Calculations on ordered In0.5Ga0.5N [R3m] with PBEsol on HSE06 bands + SOC yield an electron mobility (directional average, 300 K) of 2593 cm²/(V s), an electron mobility in the ab plane at 300 K of 2497 cm²/(V s), a μe along c at 300 K of 2785 cm²/(V s), an electron mobility parallel to the applied stress at 300 K of 2785 cm²/(V s), a mean electron mobility transverse to the applied stress at 300 K of 2497 cm²/(V s) and a direction-averaged hole drift mobility at 300 K of 86.45 cm²/(V s).

Calculations on ZnSiN2 [P3m1] (+2% biaxial strain in the (10-10) plane) with PBEsol on HSE06 bands + SOC yield an electron mobility (directional average, 300 K) of 443.4 cm²/(V s), a mean electron mobility in the plane of strain at 300 K of 443.1 cm²/(V s), a μn (300 K, normal to strain plane) of 444.0 cm²/(V s), a direction-averaged hole drift mobility at 300 K of 38.50 cm²/(V s), a mean μp within the strained plane at T = 300 K of 18.00 cm²/(V s) and a μp normal to the strained plane at 300 K of 79.48 cm²/(V s).

With PBEsol on HSE06 bands + SOC, we obtain for zincblende gallium(III) phosphide ((001) biaxial strain, ε = +1.2%) an electron mobility (directional average, 300 K) of 463.8 cm²/(V s), a mean electron mobility in the plane of strain at 300 K of 621.1 cm²/(V s), a μn (300 K, normal to strain plane) of 149.2 cm²/(V s), a direction-averaged hole drift mobility at 300 K of 423.2 cm²/(V s), a mean μp within the strained plane at T = 300 K of 369.4 cm²/(V s) and a μp normal to the strained plane at 300 K of 530.9 cm²/(V s). As measured, unstrained GaP (sphalerite, F-43m) has a hole mobility of 150 cm²/(V s) (293 K). As measured, unstrained GaP (zincblende, F-43m) has an electron mobility of 200 cm²/(V s) (300 K).

Calculations on AlIn2N3 [P-3m1] (ε_[0001] = +1.2%, uniaxial) with PBEsol on HSE06 bands + SOC yield an electron mobility (directional average, 300 K) of 1338 cm²/(V s), an electron mobility parallel to the applied stress at 300 K of 1449 cm²/(V s), a mean electron mobility transverse to the applied stress at 300 K of 1283 cm²/(V s), a direction-averaged hole drift mobility at 300 K of 41.39 cm²/(V s), a longitudinal hole mobility μh (along the stress, T = 300 K) of 55.38 cm²/(V s) and a mean transverse hole mobility μh (⊥ loading axis, T = 300 K) of 34.39 cm²/(V s).

With PBEsol on HSE06 bands + SOC, we obtain for cubic gallium antimonide an electron mobility (directional average, 300 K) of 34230 cm²/(V s), an electron mobility parallel to the applied stress at 300 K of 34230 cm²/(V s), a mean electron mobility transverse to the applied stress at 300 K of 34230 cm²/(V s), a direction-averaged hole drift mobility at 300 K of 936.1 cm²/(V s), a longitudinal hole mobility μh (along the stress, T = 300 K) of 936.1 cm²/(V s) and a mean transverse hole mobility μh (⊥ loading axis, T = 300 K) of 936.1 cm²/(V s). Experimentally, GaSb (F-43m) has an electron mobility of 5000 cm²/(V s) (cubic, 300 K) and a hole mobility of 680 cm²/(V s) (300 K, drift mobility, purest material).

With PBEsol on HSE06 bands + SOC, we obtain for ordered Ga0.5Al0.5N [P3m1] ((11-20) biaxial strain, ε = -1%) an electron mobility (directional average, 300 K) of 998.3 cm²/(V s), a mean electron mobility in the plane of strain at 300 K of 930.9 cm²/(V s), a μn (300 K, normal to strain plane) of 1133 cm²/(V s), a direction-averaged hole drift mobility at 300 K of 61.29 cm²/(V s), a mean μp within the strained plane at T = 300 K of 70.65 cm²/(V s) and a μp normal to the strained plane at 300 K of 42.57 cm²/(V s). In experiments on Ga0.5Al0.5N (alloy, P63mc), the electron mobility is 33.6 cm²/(V s) (film, doped, 1.4e+18 carriers per cm³, 295 K, Hall mobility, van der Pauw Hall effect). In experiments on Ga0.5Al0.5N (alloy, wurtzite, P63mc), the hole mobility is 2.7 cm²/(V s) (film, 2.2e+17 carriers per cm³, p-type, Mg-doped, on AlN/sapphire template).

Calculations on ZB indium(III) phosphide with PBEsol on HSE06 bands + SOC yield an electron mobility (directional average, 300 K) of 3647 cm²/(V s), an electron mobility parallel to the applied stress at 300 K of 3647 cm²/(V s), a mean electron mobility transverse to the applied stress at 300 K of 3647 cm²/(V s), a direction-averaged hole drift mobility at 300 K of 169.7 cm²/(V s), a longitudinal hole mobility μh (along the stress, T = 300 K) of 169.7 cm²/(V s) and a mean transverse hole mobility μh (⊥ loading axis, T = 300 K) of 169.7 cm²/(V s). When it is measured, the electron mobility is 4600 cm²/(V s) (295 K) and the hole mobility is 150 cm²/(V s) (low-field).

With PBEsol on HSE06 bands + SOC, we obtain for SrGaSiH [P3m1] (+3.6% biaxial strain in the (0001) plane) an electron mobility (directional average, 300 K) of 198.1 cm²/(V s), a mean electron mobility in the plane of strain at 300 K of 270.6 cm²/(V s), a μn (300 K, normal to strain plane) of 53.00 cm²/(V s), a direction-averaged hole drift mobility at 300 K of 277.6 cm²/(V s), a mean μp within the strained plane at T = 300 K of 297.8 cm²/(V s) and a μp normal to the strained plane at 300 K of 237.2 cm²/(V s).

With PBEsol on HSE06 bands + SOC, we obtain for antiperovskite Sr3NSb [Pm-3m] ((111) biaxial strain, ε = +2.4%) an electron mobility (directional average, 300 K) of 119.6 cm²/(V s), a mean electron mobility in the plane of strain at 300 K of 119.4 cm²/(V s), a μn (300 K, normal to strain plane) of 120.2 cm²/(V s), a direction-averaged hole drift mobility at 300 K of 135.3 cm²/(V s), a mean μp within the strained plane at T = 300 K of 115.2 cm²/(V s) and a μp normal to the strained plane at 300 K of 175.6 cm²/(V s).

Calculations on LiBC [P63/mmc] with PBEsol on HSE06 bands + SOC yield an electron mobility (directional average, 300 K) of 451.5 cm²/(V s), an electron mobility in the ab plane at 300 K of 371.0 cm²/(V s), a μe along c at 300 K of 612.3 cm²/(V s), an electron mobility parallel to the applied stress at 300 K of 371.0 cm²/(V s), a mean electron mobility transverse to the applied stress at 300 K of 491.7 cm²/(V s) and a direction-averaged hole drift mobility at 300 K of 107.3 cm²/(V s).

With PBEsol on HSE06 bands + SOC, we obtain for cubic aluminum arsenide an electron mobility (directional average, 300 K) of 457.4 cm²/(V s), an electron mobility parallel to the applied stress at 300 K of 457.4 cm²/(V s), a mean electron mobility transverse to the applied stress at 300 K of 457.4 cm²/(V s), a direction-averaged hole drift mobility at 300 K of 187.0 cm²/(V s), a longitudinal hole mobility μh (along the stress, T = 300 K) of 187.0 cm²/(V s) and a mean transverse hole mobility μh (⊥ loading axis, T = 300 K) of 187.0 cm²/(V s). In experiments on AlAs (F-43m), the electron mobility is 180 cm²/(V s) (cubic, 300 K) and the hole mobility is 105 cm²/(V s) (300 K, Hall mobility, relatively pure samples).

With PBEsol on HSE06 bands + SOC, we obtain for H2CdO2 [P-3m1] ((0001) biaxial strain, ε = -1.6%) an electron mobility (directional average, 300 K) of 112.0 cm²/(V s), a mean electron mobility in the plane of strain at 300 K of 123.9 cm²/(V s) and a μn (300 K, normal to strain plane) of 88.14 cm²/(V s).

Calculations on zincite (zinc(II) oxide) ((0001) biaxial strain, ε = -1.5%) with PBEsol on HSE06 bands + SOC yield an electron mobility (directional average, 300 K) of 312.6 cm²/(V s), a mean electron mobility in the plane of strain at 300 K of 326.4 cm²/(V s) and a μn (300 K, normal to strain plane) of 285.0 cm²/(V s). As measured, unstrained ZnO (zincite, P63mc) has an electron mobility of 200 cm²/(V s) (lattice mobility).

Calculations on PtZrGe [F-43m] ((111) biaxial strain, ε = +1%) with PBEsol on HSE06 bands + SOC yield an electron mobility (directional average, 300 K) of 60.83 cm²/(V s), a mean electron mobility in the plane of strain at 300 K of 62.94 cm²/(V s), a μn (300 K, normal to strain plane) of 56.61 cm²/(V s), a direction-averaged hole drift mobility at 300 K of 275.4 cm²/(V s), a mean μp within the strained plane at T = 300 K of 178.6 cm²/(V s) and a μp normal to the strained plane at 300 K of 468.9 cm²/(V s).

With PBEsol on HSE06 bands + SOC, we obtain for zincblende aluminum antimonide an electron mobility (directional average, 300 K) of 344.1 cm²/(V s) and a direction-averaged hole drift mobility at 300 K of 462.6 cm²/(V s). In experiments on AlSb (F-43m), the electron mobility is 200 cm²/(V s) (ZnS type) and the hole mobility is 420 cm²/(V s) (ZnS type).

Calculations on TiSiC2 [R3m] with PBEsol on HSE06 bands + SOC (remark: doubtful) yield an electron mobility (directional average, 300 K) of 63.48 cm²/(V s), an electron mobility in the ab plane at 300 K of 66.46 cm²/(V s), a μe along c at 300 K of 57.50 cm²/(V s), an electron mobility parallel to the applied stress at 300 K of 66.46 cm²/(V s) and a mean electron mobility transverse to the applied stress at 300 K of 61.98 cm²/(V s).

With PBEsol on HSE06 bands + SOC, we obtain for Mg3ZnO4 [Pm-3m] (-2% biaxial strain in the (001) plane) an electron mobility (directional average, 300 K) of 271.9 cm²/(V s), a mean electron mobility in the plane of strain at 300 K of 281.9 cm²/(V s) and a μn (300 K, normal to strain plane) of 251.8 cm²/(V s).

With PBEsol on HSE06 bands + SOC, we obtain for GaBP2 [P-4m2] (remark: doubtful) an electron mobility (directional average, 300 K) of 1174 cm²/(V s), an electron mobility in the ab plane at 300 K of 879.2 cm²/(V s), a mean electron mobility in the plane of strain at 300 K of 879.2 cm²/(V s), a hole drift mobility μp (∥ c, T = 300 K) of 725.9 cm²/(V s) and a μp normal to the strained plane at 300 K of 725.9 cm²/(V s).

Calculations on wurtzite InN [P63mc] with PBEsol on HSE06 bands + SOC yield an electron mobility (directional average, 300 K) of 4954 cm²/(V s), an electron mobility in the ab plane at 300 K of 5181 cm²/(V s), a μe along c at 300 K of 4500 cm²/(V s), a mean electron mobility in the plane of strain at 300 K of 5181 cm²/(V s), a μn (300 K, normal to strain plane) of 4500 cm²/(V s) and a direction-averaged hole drift mobility at 300 K of 51.95 cm²/(V s). In experiments on it, the electron mobility is 3200 cm²/(V s) (wurtzite), the electron mobility is 3200 cm²/(V s) (wurtzite, 298 K, low doping) and the hole mobility is 30 cm²/(V s) (wurtzite, 300 K).

Calculations on AlBN2 [R3m] with PBEsol on HSE06 bands + SOC yield an electron mobility (directional average, 300 K) of 266.1 cm²/(V s), an electron mobility in the ab plane at 300 K of 217.9 cm²/(V s), a μe along c at 300 K of 362.5 cm²/(V s), a direction-averaged hole drift mobility at 300 K of 39.06 cm²/(V s), a basal-plane hole mobility at 300 K of 53.06 cm²/(V s) and a hole drift mobility μp (∥ c, T = 300 K) of 11.06 cm²/(V s).

Calculations on Sc4C3 [R-3m] with PBEsol on HSE06 bands + SOC yield an electron mobility (directional average, 300 K) of 53.99 cm²/(V s), an electron mobility in the ab plane at 300 K of 65.55 cm²/(V s), a μe along c at 300 K of 30.86 cm²/(V s), a direction-averaged hole drift mobility at 300 K of 59.72 cm²/(V s), a basal-plane hole mobility at 300 K of 80.41 cm²/(V s) and a hole drift mobility μp (∥ c, T = 300 K) of 18.34 cm²/(V s).

With PBEsol on HSE06 bands + SOC, we obtain for TiSi2C3 [I-4m2] ((001) biaxial strain, ε = +1%) an electron mobility (directional average, 300 K) of 77.78 cm²/(V s) and a mean electron mobility in the plane of strain at 300 K of 113.0 cm²/(V s).

With PBEsol on HSE06 bands + SOC, we obtain for wurtzite gallium(III) nitride [P6_3mc] (pressurized to 12 GPa) an electron mobility (directional average, 300 K) of 1285 cm²/(V s), an electron mobility in the ab plane at 300 K of 1378 cm²/(V s), a μe along c at 300 K of 1098 cm²/(V s), a direction-averaged hole drift mobility at 300 K of 62.29 cm²/(V s), a basal-plane hole mobility at 300 K of 70.30 cm²/(V s) and a hole drift mobility μp (∥ c, T = 300 K) of 46.27 cm²/(V s). Experimentally, GaN (P63mc) at ambient pressure has a hole mobility of 10 cm²/(V s). Experimentally, GaN (hexagonal, P63mc) at ambient pressure has an electron mobility of 0.12 m²/(V s) (300 K). Experimentally, GaN (wurtzite, P63mc) at ambient pressure has an electron mobility of 0.1 m²/(V s) (300 K) and a hole mobility of 30 cm²/(V s).

With PBEsol on HSE06 bands + SOC, we obtain for ordered Mg0.5Zn0.5O [P-4m2] ((100) biaxial strain, ε = -2%) an electron mobility (directional average, 300 K) of 176.0 cm²/(V s), a mean electron mobility in the plane of strain at 300 K of 166.5 cm²/(V s) and a μn (300 K, normal to strain plane) of 195.0 cm²/(V s).

Calculations on PtS [P42/mmc] with PBEsol on HSE06 bands + SOC yield an electron mobility (directional average, 300 K) of 385.9 cm²/(V s), an electron mobility in the ab plane at 300 K of 262.7 cm²/(V s), a μe along c at 300 K of 632.3 cm²/(V s), an electron mobility parallel to the applied stress at 300 K of 632.3 cm²/(V s) and a mean electron mobility transverse to the applied stress at 300 K of 262.7 cm²/(V s).

Calculations on cubic cadmium telluride (ε_[001] = -1.5%, uniaxial) with PBEsol on HSE06 bands + SOC yield an electron mobility (directional average, 300 K) of 1302 cm²/(V s), an electron mobility parallel to the applied stress at 300 K of 1311 cm²/(V s), a mean electron mobility transverse to the applied stress at 300 K of 1298 cm²/(V s), a direction-averaged hole drift mobility at 300 K of 111.4 cm²/(V s), a longitudinal hole mobility μh (along the stress, T = 300 K) of 128.9 cm²/(V s) and a mean transverse hole mobility μh (⊥ loading axis, T = 300 K) of 102.6 cm²/(V s). Measurements on unstrained CdTe (zinc blende, F-43m) find a hole mobility of 100 cm²/(V s) (approximate). Measurements on unstrained CdTe (zincblende, F-43m) find an electron mobility of 1100 cm²/(V s).

Calculations on zincblende silicon carbide with PBEsol on HSE06 bands + SOC yield an electron mobility (directional average, 300 K) of 2033 cm²/(V s) and a direction-averaged hole drift mobility at 300 K of 167.6 cm²/(V s). Experimentally, it has an electron mobility of 800 cm²/(V s) (295 K, Hall mobility) and a hole mobility of 100 cm²/(V s) (295 K, Hall mobility).

With PBEsol on HSE06 bands + SOC, we obtain for ZnSr2N2 [I4/mmm] an electron mobility (directional average, 300 K) of 83.86 cm²/(V s), an electron mobility in the ab plane at 300 K of 55.09 cm²/(V s) and a μe along c at 300 K of 141.4 cm²/(V s).

With PBEsol on HSE06 bands + SOC, we obtain for ordered Mg0.5Zn0.5Se [R-3m] ((0001) biaxial strain, ε = -1%) an electron mobility (directional average, 300 K) of 181.8 cm²/(V s), a mean electron mobility in the plane of strain at 300 K of 181.5 cm²/(V s), a μn (300 K, normal to strain plane) of 182.4 cm²/(V s), a direction-averaged hole drift mobility at 300 K of 15.12 cm²/(V s), a mean μp within the strained plane at T = 300 K of 20.18 cm²/(V s) and a μp normal to the strained plane at 300 K of 5.003 cm²/(V s).

With PBEsol on HSE06 bands + SOC, we obtain for antifluorite sodium telluride an electron mobility (directional average, 300 K) of 132.9 cm²/(V s).

Calculations on B1 cadmium(II) sulfide with PBEsol on HSE06 bands + SOC yield an electron mobility (directional average, 300 K) of 200.3 cm²/(V s). In experiments on CdS (P63mc), the electron mobility is 0.034 m²/(V s), or 340 cm²/(V s) (300 K, pure).

Calculations on B2NP [P3m1] (ε_[1-100] = +2.4%, uniaxial) with PBEsol on HSE06 bands + SOC (remark: doubtful) yield an electron mobility (directional average, 300 K) of 303.4 cm²/(V s), an electron mobility parallel to the applied stress at 300 K of 191.8 cm²/(V s) and a mean electron mobility transverse to the applied stress at 300 K of 359.2 cm²/(V s).